First-principles data

When TiC (titanium carbide) (P6̄m2, no. 187) is calculated with hybrid DFT (HSE06), the calculated VBM–CBM gap is 0.00 eV.
We ran DD-r²SCANH on CsLiAg2Te2 (P-3m1) and found that its calculated VBM–CBM gap is 1.70 eV.
We ran HISS on SnHfSSe₃ (Cm, no. 8) and found that its calculated VBM–CBM gap is 1.26 eV.
When MoB₃ (molybdenum triboride) (R3̄m, no. 166) (+2.4% biaxial strain parallel to (0001), zero out-of-plane strain) is calculated with hybrid DFT (HSE06), the calculated VBM–CBM gap is 0.00 eV.
When Cd₂B (P3̄m1, no. 164) (cell parameters taken from Mg₂B) is calculated with hybrid DFT (HSE06), the calculated VBM–CBM gap is 0.00 eV.
When HfRhPdCu (Pmmm, no. 47) is calculated with hybrid DFT (HSE06), the calculated VBM–CBM gap is 0.00 eV.
We ran rVV10 on YIn2SbTe6 (Pm) (remark: doubtful: the gap is so narrow that the bands may be crossed or inverted) and found that its calculated VBM–CBM gap is 0.13 eV.
We ran mBJ on Mg5ZnO6 (P4/mmm) and found that its calculated VBM–CBM gap is 4.62 eV.
When wurtzite InP (P63mc) (+3% shear strain between [11-20] and [0001]) is calculated with DD-PBE0, the calculated VBM–CBM gap is 1.19 eV. In experiments on InP (P63mc), the band gap is 1.42 eV (nanostructure, 300 K, photoluminescence).
When O3-sodium ferrite is calculated with optPBE-vdW (remark: not the ground state), the calculated VBM–CBM gap is 0.00 eV.
We ran HISS on chalcopyrite copper aluminum disulfide (uniaxial [001] strain of +3%) and found that its calculated VBM–CBM gap is 3.74 eV. When unstrained CuAlS2 (chalcopyrite, I-42d) is measured, the band gap is 3.49 eV (300 K, direct, electroreflectance).
When W5Mo4 (I4/mmm) (-1% biaxial strain in the (100) plane) is calculated with DFT (r2SCAN), the calculated VBM–CBM gap is 0.00 eV.
We ran DD-RSH-CAM on ScGe2NbO8 (I-4m2) and found that its calculated VBM–CBM gap is 6.03 eV.
When KCdGaTe₃ (P1, no. 1) is calculated with hybrid DFT (HSE06), the calculated VBM–CBM gap is 1.07 eV.
When Ga₃AlN₃As (P3m1, no. 156) is calculated with hybrid DFT (HSE06), the calculated VBM–CBM gap is 0.00 eV.
We ran EV93 on GaBP₂ (P4̄m2, no. 115) (uniaxial [100] strain of +1.6%) and found that its calculated VBM–CBM gap is 0.78 eV.